First-principles data

Formula	Space group	Case	lab value	Functional	Atomic volume [A^3/atom]
NiRuSi4	P4/nmm	superlattice period 2 + 2	-	PET-OMat-S (machine-learned potential)	14.3
PbSiGe2	R3m	-	-	DFT (PBEsol)	26.0
SnSb	P6/mmm	2 + 2 superlattice	SnSb (Fm-3m): volume 28.79 Å³/atom (diffraction)	SevenNet-0 (machine-learned potential)	28.9
AgPd	P3m1	superlattice period 2 + 2	-	EAM (force field)	15.9
ordered Hf0.5Zr0.5Br1.5Cl1.5	P-62m	superlattice period 2 + 2	-	rev-vdW-DF2	28.4
ordered Zn0.25Cd0.25Hg0.5S0.5Te0.5	P3m1	superlattice period 1 + 1	-	DFT-LDA	27.2
ordered ZnTe0.25S0.25Se0.5	P3m1	superlattice period 3 + 3	-	DFT-LDA	21.9
W2N	R-3m	-	-	DFT-LDA	11.7